Simulation summary

Compound & Space group & System & Method & Remark & Result & experimental value \\
\hline
amorphous Ti$_{0.9}$Al$_{0.1}$O$_{1.95}$ on top of Si & - & - & r2SCAN with hybrid band edges & a learned potential made the glass; this method failed its lab check & CBO (barrier for electrons) 0.266 eV & - \\
interface between NbPt$_2$ and H-terminated diamond(100) & - & - & r2SCAN & - & interface energy 2.34 J m-2 & - \\
Na$_2$OsO$_4$ & P$\bar{6}$2m & - & r2SCAN + SOC & The undoped crystal's own electrons and holes change the coefficient by 10 μV/K or more up to 10¹⁹ per cm³ at 600 K and up to 10²⁰ at 900 K, and the second set's often at heavier doping and lower temperature too. Those values hang on the gap, and on giving electrons and holes the same relaxation time. r2SCAN usually makes a gap too narrow. HSE06 gives these bands a gap of 1.79 eV & undoped thermopower at 600 K with ∇T along a 42 uV/K; undoped thermopower at 900 K with ∇T along a -31 uV/K & - \\
Sn5TeSe4 & C2/m & electrons & HSE06 + SOC & - & maximum PF/τ at 900 K 81 ×10¹⁰ W/(m K² s) & - \\
HgP$_2$ & Pna2$_1$ & - & HSE06 + SOC & - & intrinsic Seebeck coefficient along the c axis at 900 K 34 uV/K & - \\
MoRh$_4$Ir & Cmmm & - & r2SCAN & - & principal EFG component V$_{zz}$ at the Ir site -5.22 ×10²¹ V/m²; η of the EFG at Ir 0.57 & - \\
amorphous Ba$_{0.6}$Al$_{0.4}$O$_{1.2}$ on top of GaN & - & - & r2SCAN & a learned potential made the glass & gate dielectric density 4.589 g/cc; gate dielectric optical permittivity ε$_{opt}$ 3.132 & - \\
TaVO$_5$ & P2$_1$/c & substitutional Mo on the vanadium site, Wyckoff position 4e (0.35, 0.24, 0.91), at the chemical potential limit most favorable to the defect & r2SCAN with HSE06 band edges & further charges may be stable & defect formation energy at the valence band maximum (q = +1) -2.91 eV & - \\
C$_{16}$H$_{12}$N$_8$S$_2$ & P$\bar{1}$ & - & r2SCAN+rVV10 shifted to the HSE06 gap & - & V$_d$ 4.8 & - \\
Sr$_3$SiO & Pnma & electron transport & r2SCAN + SOC & The undoped crystal's own electrons and holes change the coefficient by 10 μV/K or more up to 10¹⁸ per cm³ at 600 K and up to 10¹⁹ at 900 K, and the second set's often at heavier doping and lower temperature too. Those values hang on the gap, and on giving electrons and holes the same relaxation time. r2SCAN usually makes a gap too narrow. HSE06 gives these bands a gap of 0.71 eV & 300 K Seebeck coefficient when doped to 1e+21 carriers per cubic centimeter -24 uV/K & - \\
HfNbAu & P4/nmm & - & r2SCAN & - & principal EFG component V$_{zz}$ at the Au site -18.6 ×10²¹ V/m²; η of the EFG at Au 0.00; magnitude of the Au quadrupole coupling constant 247 MHz; highest zero-field quadrupole resonance frequency of the Au nuclei 123 MHz & - \\
rock-salt SmBi & - & - & r2SCAN+rVV10 & - & energy above hull (E$_{hull}$) 0.0 meV/atom; ΔH$_f$ (incl. SOC) -1.172 eV atom⁻¹ & formation enthalpy -215.9 kJ/mol (powder, 300 K, direct isoperibolic reaction calorimetry) \\